{"formula": "O2Si", "sg": "#20", "case": "ε_[001] = +3%, uniaxial", "xc": "r2SCAN", "volume [Å³ per atom]": 15.4, "expt.": "unstrained O2Si (C2221): volume 15.08 Å³/atom (diffraction)"}
{"formula": "SrRu2SiGe", "sg": "I4mm", "xc": "r2SCAN+D3(BJ)", "volume [Å³ per atom]": 18.3}
{"formula": "intermetallic La3AuGa2", "sg": "#123", "case": "(001) in-plane biaxial strain of -0.75%", "xc": "HSE06", "remark": "without LO-TO splitting", "top optical phonon [cm⁻¹]": 129}
{"formula": "rubidium potassium gold antimonide RbKAuSb", "sg": "#11", "xc": "HSE06", "mean electron mass [electron masses]": 0.36}
{"formula": "niobium vanadium oxide Nb3VO10", "sg": "#6", "xc": "r2SCAN+D3(BJ)", "volume [Å³ per atom]": 13.5}
{"formula": "ordered Si0.5Ge0.5", "sg": "#51", "case": "(010) in-plane biaxial strain of +4.5%", "xc": "GFN1-xTB (tight binding)", "calculated band gap [eV]": 0.00, "expt.": "Si0.5Ge0.5 (alloy, amorphous): optical gap 1.43 eV (film, hydrogenated a-Si,Ge:H, about 50 at.% Ge, magnetron sputtered, Tauc plot)"}
{"formula": "BInNP", "sg": "#156", "case": "under 7.5 GPa", "xc": "HSE06", "volume [Å³ per atom]": 13.1}
{"formula": "half-Heusler HfPdSn", "xc": "HSE06", "lowest optical phonon at the zone centre (negative if imaginary) [cm⁻¹]": 153.2}
{"formula": "zirconium tantalum tin selenide ZrTaSnSe6", "sg": "#156", "xc": "HSE12s+SOC", "calculated band gap [eV]": 0.00}
{"formula": "FIO2", "sg": "#9", "case": "(010) in-plane biaxial strain of +2%", "xc": "G0W0+BSE", "binding energy of the lowest direct exciton [eV]": 0.847, "energy of the lowest bright exciton [eV]": 3.368, "refractive index at 589 nm with excitons": 2.214}
{"formula": "intermetallic LaIrPt", "sg": "#187", "case": "lattice parameters set to LaIrNi values", "xc": "r2SCAN", "resistivity times mean free path, ρλ (in the basal plane) [10⁻¹⁶ Ω m²]": 39.17, "resistivity times mean free path, ρλ (along c) [10⁻¹⁶ Ω m²]": 63.24}
{"formula": "AsCa2Mg2Sb3Sr2", "sg": "#8", "xc": "SOGGA", "volume [Å³ per atom]": 29.3}
{"formula": "silver copper aluminum telluride AgCuAl2Te4", "sg": "#121", "xc": "PBE0", "volume [Å³ per atom]": 29.1}
{"formula": "AsRb2SbSr2", "sg": "#99", "xc": "PET-MAD-S 1.6 (machine-learned potential)", "shear modulus (Hill average) [GPa]": 8.27, "Young's modulus (Hill average) [GPa]": 21.44, "elastic constant C11 [GPa]": 37.53, "elastic constant C12 [GPa]": 2.27, "elastic constant C13 [GPa]": 12.60, "elastic constant C33 [GPa]": 28.21}
{"formula": "intermetallic V5Au", "sg": "#65", "xc": "r2SCAN", "volume [Å³ per atom]": 13.8}
{"formula": "magnesium indium selenide MgIn2Se4", "sg": "#111", "xc": "PET-OMAD-S (machine-learned potential)", "shear modulus (Hill average) [GPa]": 15.87, "Young's modulus (Hill average) [GPa]": 40.85, "elastic constant C11 [GPa]": 47.52, "elastic constant C12 [GPa]": 30.91, "elastic constant C13 [GPa]": 23.56, "elastic constant C33 [GPa]": 39.68}
{"formula": "YAsS2", "sg": "Cm", "xc": "PBEsol", "remark": "doubtful", "mean electronic relative permittivity": 7.819, "long-wavelength refractive index (mean over directions)": 2.796}
{"formula": "Ni6In5Sn", "sg": "R32", "case": "+1.5% shear strain between [0001] and [1-100]", "xc": "PBEsol", "lowest optical phonon at the zone centre (negative if imaginary) [cm⁻¹]": 64.84}
{"formula": "BaCa2O6Se", "sg": "#148", "case": "(0001) in-plane biaxial strain of +2%", "xc": "PBE0", "lowest optical phonon at the zone centre (negative if imaginary) [cm⁻¹]": 90.80}
{"formula": "intermetallic WPd6Zn", "sg": "#123", "xc": "WC", "density of states within about 0.2 eV of the Fermi level [states/eV per atom]": 0.375}
{"formula": "zircon-type ScVO4", "sg": "I41/amd", "xc": "r2SCAN", "volume [Å³ per atom]": 11.8, "expt.": "volume 11.72 Å³/atom (diffraction)"}
{"formula": "barium bromide Ba2Br5", "sg": "#72", "xc": "AM05", "remark": "doubtful: it includes the strain energy of another functional's geometry", "energy of formation [eV per atom]": -1.92}
{"formula": "magnesium niobium oxide Mg3Nb2O8", "sg": "#12", "case": "ε_[001] = -4.5%, uniaxial", "xc": "PBEsol", "lowest optical phonon at the zone centre (negative if imaginary) [cm⁻¹]": 118.8}
{"formula": "intermetallic MgIr2In", "sg": "#225", "xc": "TM", "density of states within about 0.2 eV of the Fermi level [states/eV per atom]": 0.279, "mean Fermi velocity [10⁵ m/s]": 9.139}